Simulation summary

## Nb₄Ti₃Mo₂ (P3̄m1)
HISS results
volume: 17.0 Å³ per atom

## InGaSe₃ (Cc)
DFT (PBEsol) results
electron effective mass: 0.11 electron masses

## AgCr₂BiCl₈ (I422)
DFT (PBEsol) results
remark: not the ground state; doubtful
hole mass (harmonic mean over directions): 3.339 m_e

## InHfF5 (Imm2), on the lattice of InTiF5
DFT (PBEsol) results
calculated smallest direct gap: 3.545 eV

## KAlSiO4 (I-4), +3.6% biaxial strain in the (110) plane, other dimensions held
DFT (PBEsol) results
remark: without LO-TO splitting
highest zone-center phonon: 991 cm⁻¹

## KRhSe₂ (P3̄m1)
OFR2 results
formation energy: -0.80 eV per atom

## ZrTiTa₂Nb₄Ge₄ (I4mm)
PET-OMAD-S (machine-learned potential) results
formation energy: -0.48 eV per atom

## HfV₂Al₄ (I4/mmm)
DFT (r2SCAN) results
density: 5.927 g/cm³
mean distance to the nearest neighbour: 2.595 Å
lattice constant a: 6.539 Å
lattice constant c: 5.089 Å
mean distance from Al to its 9 nearest neighbours: 2.683 Å

## YScAs (P4/nmm)
DFT (PBEsol) results
resistivity times mean free path, ρλ (in the basal plane): 12.71 10⁻¹⁶ Ω m²
Poisson's ratio (Hill average): 0.221
longitudinal speed of sound in a polycrystal: 5.542 km/s
transverse speed of sound in a polycrystal: 3.317 km/s
elastic Debye temperature: 393.0 K

## PtIr₂Cu₃ (P6̄m2)
DFT (LDA) results
lowest optical phonon at the zone centre (negative if imaginary): 33.41 cm⁻¹

## In₃GaP₃Bi (Cm)
DFT (LDA) results
remark: doubtful: it includes the strain energy of another functional's geometry
formation energy: -0.09 eV per atom

## chalcopyrite zinc germanium diphosphide, (110) in-plane biaxial strain of -0.5%
DFT (PBEsol) results
remark: without LO-TO splitting
highest zone-center phonon: 390 cm⁻¹
experiment: unstrained ZnGeP2 (I-42d): highest zone-centre phonon 399 cm⁻¹ (optical phonon spectroscopy)

## MoPt₂Au₂ (P3̄m1)
PBEsol+DMFT results
largest lasting moment of a d shell in the paramagnet: 0.172 μB
largest instantaneous moment of a d shell: 1.782 μB
mass enhancement of the quasiparticles: 1.069

## SrCaAu₂Ga₂ (P3̄m1), ε_[11̄00] = -1.5%, uniaxial
AM05 results
density of states within about 0.2 eV of the Fermi level: 0.571 states/eV per atom

## AlS (aluminium monosulfide) (R3̄m)
hybrid DFT (HSE06) results
calculated band gap: 2.15 eV

## RbK₂LaCl₆ (R3), ε_[0001] = +3%, uniaxial
HSE06+BSE results
remark: doubtful
binding energy of the lowest direct exciton: 2.376 eV
energy of the lowest bright exciton: 5.076 eV
refractive index at 589 nm with excitons: 1.686